DFT results

ordered Hg0.5Zn0.5Te (P-4m2, no. 115)
functional: GGA-PBEsol
formation energy: -0.26 eV/atom

matlockite (ClFPb), -3% (100) biaxial strain
functional: GGA-PBEsol
volume: 19.3 Å³/atom
expt.: unstrained ClFPb (P4/nmm): volume = 20.40 Å³/atom (diffraction)

ordered In0.8Al0.2P0.4As0.6 (I-4m2, no. 119)
functional: AM05
remark: doubtful: it includes the strain energy of another functional's geometry
formation energy: -0.24 eV/atom

WReSe4 (P-6m2)
functional: PBE+D3(BJ)
volume: 19.6 Å³/atom